compound; symmetry; case; method; remark; result; measured
α′-Ag3In; Pm-3m; +2% uniaxial strain along [001]; DFT (PBE); doubtful: the k-mesh, or the interpolation on it, may be too coarse; "energy relative to the unstrained cell -1.324 meV/atom; uniaxial stress, positive in tension -0.406 GPa"; -
Cs2MgH2F2; I4/mmm; -; DFT-LDA; -; theoretical smallest direct gap 3.587 eV; -
Si2N2O; Cmc21; -4.5% biaxial strain in the (001) plane; PET-MAD-S 1.6 (machine-learned potential); -; "energy relative to the unstrained cell 41.75 meV/atom; mean in-plane stress, positive in tension -12.10 GPa"; -
WMoO6; P4mm; -0.8% uniaxial strain along [100]; MACE-MPA-0 (machine-learned potential); -; "energy relative to the unstrained cell 0.540 meV/atom; uniaxial stress, positive in tension -1.467 GPa"; -
monoclinic InGaO3; C2/m; +1.6% biaxial strain in the (001) plane; DFT-LDA; -; mean electron effective mass 0.19 m_e; -
PbBr2; P42/mnm; -; DFT (PBEsol); -; volume 37.4 Å³/atom; PbBr2 (Pnma): volume = 30.32 Å³/atom (diffraction)
ordered Cd0.5Hg0.5BeS2; P3m1; -; DFT (PBE); -; "lattice constant a 3.785 Å; lattice constant c 12.88 Å; density 4.771 g/cm³; mean distance to the nearest neighbour 2.223 Å"; -
TiO2; P6422; under biaxial strain of -2% in the (0001) plane; DFT-LDA; -; volume 18.8 Å³/atom; unstrained TiO2 (P42/mnm): volume = 10.41 Å³/atom (diffraction)
HfSSe; -; isolated sheet; DFT (PBE); -; ionization energy 5.83 eV; -
Sn2RbTlI6; P4/mmm; constrained to the CsRbSn2I6 lattice; HSE06 hybrid DFT; -; theoretical band gap 1.02 eV; -
HfKPBr2; P-6m2; -; r2SCAN meta-GGA; -; "shear modulus (Hill average) 9.42 GPa; Young's modulus (Hill average) 26.31 GPa; elastic constant C11 62.35 GPa; elastic constant C12 59.10 GPa; elastic constant C13 17.18 GPa"; -
Ga4YN5; C2/m; -; r2SCAN meta-GGA; -; volume 10.6 Å³/atom; -
Nb2CN; Pmmm; ε_[010] = +1.5%, uniaxial; DFT (PBE); -; "lattice constant a 3.121 Å; lattice constant b 6.406 Å; lattice constant c 8.910 Å; density 7.899 g/cm³; mean distance to the nearest neighbour 2.207 Å; shortest distance from C to its first shell of neighbours 2.183 Å"; -
TlCl; Fm-3m; -; DFT (PBEsol); -; theoretical band gap 2.41 eV; TlCl (Pm-3m): band gap = 3.2 eV (single crystal, luminescence excitation spectra)
LaYGeI2; -; sheet, +1.5% biaxial strain in its plane; DFT (PBE); -; "mean distance to the nearest neighbour 3.107 Å; height between the outermost atoms 7.218 Å; shortest distance from Y to its first shell of neighbours 2.981 Å; longest distance from Y to its first shell of neighbours 3.203 Å"; -
CuTeMoO6; -; sheet; r2SCAN meta-GGA; doubtful; hole mass (harmonic mean over directions) 1.388 m_e; -